Calculated properties

DFT-LDA predicts that a neutral Te vacancy (next to 3 Y) in Ge2Y2Te5 (P-3m1) (36-atom cell, from the pure elements) (remark: doubtful: it includes the strain energy of another functional's geometry) has a ΔEf of 3.58 eV.
HSE06@PBE predicts that a (101̄0)-oriented wurtzite ZnSe surface (P6₃mc, no. 186) (10.3 Å thick film) has an E_vac − E_VBM of 6.31 eV. Experimentally, ZnSe (F-43m) has an ionisation energy of 6.76 eV.
GGA-PBEsol gives a neutral titanium vacancy defect (Vac_Ti) in Ti-Mn-Co compound Ti₂MnCo (Fm3̄m, no. 225) (32-atom supercell) a density of states within about 0.4 eV of the Fermi energy of 0.675 states/eV per atom.
GGA-PBEsol predicts that the (110) surface plane of NbP (niobium phosphide) (I4₁md, no. 109) (3.5 Å thick film) has a γ_surf of 2.41 J m⁻².
GGA-PBE predicts that the Ni-Cu-Zn compound Ni₂CuZn (Fm3̄m, no. 225) has an atomic volume of 11.7 Å^3/atom.
HSE gives the (001) surface of pyrite-type PtP2 (Pa-3) (11.4 Å film) (remark: doubtful: the step to a band edge, which was taken from another method's bands, may not hold here) an electron affinity (EA) of 5.20 eV.
PET-OMAD-S (machine-learned potential) gives ZrTaN2 (P-6m2) a Voigt–Reuss–Hill shear modulus of 151.9 GPa, a Young's modulus (Voigt–Reuss–Hill average) of 383.4 GPa, a C11 of 490.9 GPa, a C12 of 163.6 GPa, a C13 of 160.5 GPa and a C33 of 466.6 GPa.
GGA-PBE predicts that a (112̄0)-oriented 1T-NiTe₂ surface (P3̄m1, no. 164) (9.7 Å thick film) has a theoretical band gap of 0.00 eV. In experiments on bulk NiTe2 (P-3m1), the band gap is 0 eV (a metal, no gap).